Simulation summary

compound  symmetry  system  method  result  measured
Zn4S3Se  P3m1  +1.5% biaxial strain in the (11-20) plane  GGA-PBEsol  a-axis lattice constant 3.868 Å; lattice parameter c 12.76 Å; theoretical density 4.448 g/cm³; ⟨dNN⟩ 2.351 Å; shortest bond length from S to its first coordination sphere 2.337 Å; longest S bond length in the first coordination shell 2.358 Å  -
monoclinic In₂GaAl₃N₆  Cm, No. 8  -  GGA-PBEsol  a-axis lattice constant 12.01 Å; lattice constant b 3.246 Å; lattice parameter c 7.731 Å; theoretical density 5.290 g/cm³; ⟨dNN⟩ 1.940 Å; angle between the a and c axes of the conventional cell 104.6 degrees  -
orthorhombic CuSnO₂  Imma, No. 74  -1% (100) biaxial strain  GGA-PBEsol  a-axis lattice constant 5.346 Å; lattice constant b 5.356 Å; lattice parameter c 9.179 Å; theoretical density 5.415 g/cm³; ⟨dNN⟩ 2.003 Å; shortest bond length from O to its first coordination sphere 1.927 Å  -
monoclinic MgCdZn₂Te₄  Pm, No. 6  -1.5% (001) biaxial strain  GGA-PBE  a-axis lattice constant 6.266 Å; lattice constant b 4.426 Å; lattice parameter c 9.155 Å; theoretical density 5.088 g/cm³; ⟨dNN⟩ 2.703 Å; shortest bond length from Zn to its first coordination sphere 2.669 Å  -
monoclinic CdZn₂O₃  Cm, No. 8  -  GGA-PBEsol  a-axis lattice constant 12.16 Å; lattice constant b 3.329 Å; lattice parameter c 8.062 Å; theoretical density 6.114 g/cm³; ⟨dNN⟩ 2.003 Å; angle between the a and c axes of the conventional cell 104.3 degrees  -
orthorhombic CrCoBr₄  Cmmm, No. 65  4 GPa  GGA-PBEsol  a-axis lattice constant 8.127 Å; lattice constant b 8.306 Å; lattice parameter c 3.727 Å; theoretical density 5.684 g/cm³; ⟨dNN⟩ 2.464 Å; shortest bond length from Co to its first coordination sphere 2.462 Å  -
tetragonal SnGe  I4̄m2, No. 119  -  GGA-PBEsol  a-axis lattice constant 5.451 Å; lattice parameter c 3.043 Å; theoretical density 7.029 g/cm³; ⟨dNN⟩ 2.830 Å  -
monoclinic WTi₃S₃Se₅  Pm, No. 6  +2.25% (001) biaxial strain  PBE+D3(BJ)  a-axis lattice constant 5.958 Å; lattice constant b 3.411 Å; lattice parameter c 11.99 Å; theoretical density 5.580 g/cm³; ⟨dNN⟩ 2.470 Å; shortest bond length from S to its first coordination sphere 2.398 Å  -
layered perovskite Sr₂RuO₄  -  -  GGA-PBEsol  a-axis lattice constant 3.833 Å; lattice parameter c 12.72 Å; theoretical density 6.048 g/cm³; ⟨dNN⟩ 2.102 Å; shortest bond length from Ru to its first coordination sphere 1.917 Å; longest Ru bond length in the first coordination shell 2.066 Å  a = 3.87, c = 12.74 Å (K2NiF4 type), density = 5.911 g/cm³ (K2NiF4 type)
rock-salt LaAs  Fm-3m  -0.5% uniaxial strain along [111]  GGA-PBEsol  a-axis lattice constant 6.107 Å; theoretical density 6.237 g/cm³; ⟨dNN⟩ 3.053 Å; shortest bond length from La to its first coordination sphere 3.053 Å; longest La bond length in the first coordination shell 3.053 Å; strain averaged over the two transverse directions 0.163 %  unstrained LaAs (NaCl type (B1), Fm-3m): a = 6.13 Å
WMo  Imma  -2.4% uniaxial strain along [010]  GGA-PBEsol  a-axis lattice constant 3.162 Å; lattice constant b 4.340 Å; lattice parameter c 8.973 Å; theoretical density 15.09 g/cm³; ⟨dNN⟩ 2.685 Å; shortest bond length from W to its first coordination sphere 2.685 Å  -
orthorhombic Ge₂CSe₆  C222, No. 21  4.5 GPa  GGA-PBE  a-axis lattice constant 6.002 Å; lattice constant b 12.04 Å; lattice parameter c 6.868 Å; theoretical density 4.224 g/cm³; ⟨dNN⟩ 2.155 Å; shortest bond length from C to its first coordination sphere 1.979 Å  -
tetragonal Ga₄PAs₃  I4̄2m, No. 121  -1.5% (001) biaxial strain  GGA-PBE  a-axis lattice constant 5.600 Å; lattice parameter c 11.51 Å; theoretical density 4.918 g/cm³; ⟨dNN⟩ 2.418 Å; shortest bond length from P to its first coordination sphere 2.388 Å; longest P bond length in the first coordination shell 2.388 Å  -
trigonal WMoS₃Se  P3m1, No. 156  -  PBE+D3(BJ)  a-axis lattice constant 3.182 Å; lattice parameter c 12.25 Å; theoretical density 7.030 g/cm³; ⟨dNN⟩ 2.426 Å; shortest bond length from Se to its first coordination sphere 2.527 Å; longest Se bond length in the first coordination shell 2.527 Å  -
cubic LaLi₂In  Fm3̄m, No. 225  1 GPa  GGA-PBEsol  a-axis lattice constant 6.977 Å; theoretical density 5.233 g/cm³; ⟨dNN⟩ 3.021 Å; shortest bond length from In to its first coordination sphere 3.021 Å; longest In bond length in the first coordination shell 3.021 Å; relative volume change -2.202 %  -
rhombohedral CePbGa₂O₆  R32, No. 155  -  GGA-PBE  a-axis lattice constant 5.583 Å; lattice parameter c 13.46 Å; theoretical density 7.989 g/cm³; ⟨dNN⟩ 2.074 Å; shortest bond length from Ga to its first coordination sphere 1.977 Å; longest Ga bond length in the first coordination shell 2.058 Å  -
V7Cr2Ni6  P2/m  -  GGA-PBE  a-axis lattice constant 8.831 Å; lattice constant b 4.556 Å; lattice parameter c 8.934 Å; angle between the a and c axes of the conventional cell 90.40 degrees  -
alpha-Ti  P6₃/mmc, No. 194  -  GGA-PBEsol  a-axis lattice constant 2.904 Å; lattice parameter c 4.593 Å; theoretical density 4.740 g/cm³; ⟨dNN⟩ 2.843 Å  a = 2.95 Å (α, hexagonal), density = 4.5 g/cm³ (wire)
ZrPtAs2Cl2  P2/m  -  r2SCAN+D3(BJ)  a-axis lattice constant 6.123 Å; lattice constant b 3.913 Å; lattice parameter c 6.254 Å; theoretical density 6.434 g/cm³; ⟨dNN⟩ 2.480 Å; angle between the a and c axes of the conventional cell 119.1 degrees  -
monoclinic VCuBr₂F  P2/m, No. 10  10 GPa  r²SCAN  a-axis lattice constant 3.891 Å; lattice constant b 3.429 Å; lattice parameter c 6.844 Å; theoretical density 5.541 g/cm³; ⟨dNN⟩ 2.265 Å; shortest bond length from Cu to its first coordination sphere 2.477 Å  -
trigonal MgZn₇O₈  P3m1, No. 156  -3% (0001) biaxial strain  GGA-PBEsol  a-axis lattice constant 3.147 Å; lattice parameter c 21.43 Å; theoretical density 5.510 g/cm³; ⟨dNN⟩ 1.954 Å; shortest bond length from Mg to its first coordination sphere 1.936 Å; longest Mg bond length in the first coordination shell 1.963 Å  -
smithsonite (ZnCO3)  R-3c  -  GGA-PBEsol  a-axis lattice constant 4.665 Å; lattice parameter c 14.88 Å; theoretical density 4.454 g/cm³; ⟨dNN⟩ 1.456 Å  a = 4.653, c = 15.025 Å (calcite type (smithsonite), 299 K, X-ray diffraction), density = 4.4 g/cm³ (298 K)
CuAu-type NaBi  -  -  GGA-PBEsol  a-axis lattice constant 3.400 Å; lattice parameter c 4.810 Å; theoretical density 6.930 g/cm³; ⟨dNN⟩ 3.400 Å; shortest bond length from Na to its first coordination sphere 3.400 Å; longest Na bond length in the first coordination shell 3.400 Å  a = 3.467, c = 4.82 Å (tetragonal), density = 6.65 g/cm³ (X-ray)
tetragonal Pb₂SeTe  P4mm, No. 99  -1% uniaxial strain parallel to [001]  r²SCAN  a-axis lattice constant 4.506 Å; lattice parameter c 6.391 Å; theoretical density 7.946 g/cm³; ⟨dNN⟩ 3.030 Å; shortest bond length from Te to its first coordination sphere 3.133 Å; longest Te bond length in the first coordination shell 3.258 Å  -
SmCo9Si2  I41/amd  -  GGA-PBE  a-axis lattice constant 9.684 Å; lattice parameter c 6.288 Å  a = 9.752, c = 6.304 Å (diffraction)
Si2GeO6  C222  -1.2% biaxial strain in the (100) plane  GGA-PBEsol  a-axis lattice constant 5.234 Å; lattice constant b 8.974 Å; lattice parameter c 5.627 Å; theoretical density 2.825 g/cm³; ⟨dNN⟩ 1.637 Å; shortest bond length from O to its first coordination sphere 1.621 Å  -
Pb2Sn4S3Se3  Pm  -0.5% uniaxial strain along [001]  GGA-PBE  a-axis lattice constant 7.363 Å; lattice constant b 4.244 Å; lattice parameter c 10.46 Å; theoretical density 6.213 g/cm³; ⟨dNN⟩ 2.886 Å; shortest bond length from S to its first coordination sphere 2.816 Å  -
monoclinic Sc₃InN₄  C2/m, No. 12  -3% (001) biaxial strain  GGA-PBE  a-axis lattice constant 10.36 Å; lattice constant b 3.142 Å; lattice parameter c 5.693 Å; theoretical density 5.546 g/cm³; ⟨dNN⟩ 2.204 Å; shortest bond length from N to its first coordination sphere 2.183 Å  -
Sr2ZrRuO6  I4/m  +1% biaxial strain in the (001) plane  GGA-PBEsol  a-axis lattice constant 5.686 Å; lattice parameter c 8.029 Å; theoretical density 5.931 g/cm³; ⟨dNN⟩ 2.116 Å; shortest bond length from O to its first coordination sphere 1.964 Å; longest O bond length in the first coordination shell 2.080 Å  -
monoclinic LiAgMn₂O₄  P2/m, No. 10  magnetic ordering: ferromagnetic  GGA-PBE  a-axis lattice constant 5.561 Å; lattice constant b 2.858 Å; lattice parameter c 6.140 Å; theoretical density 5.365 g/cm³; ⟨dNN⟩ 2.006 Å; angle between the a and c axes of the conventional cell 113.7 degrees  -
MnCd3O4  P4/mmm  -  GGA-PBE  a-axis lattice constant 4.706 Å; lattice parameter c 4.738 Å; theoretical density 7.218 g/cm³; ⟨dNN⟩ 2.353 Å  -
Li3PS4  I-42m  +0.75% biaxial strain in the (110) plane  GGA-PBE  a-axis lattice constant 5.585 Å; lattice parameter c 10.27 Å; theoretical density 1.867 g/cm³; ⟨dNN⟩ 2.216 Å; shortest bond length from Li to its first coordination sphere 2.419 Å; longest Li bond length in the first coordination shell 2.575 Å  -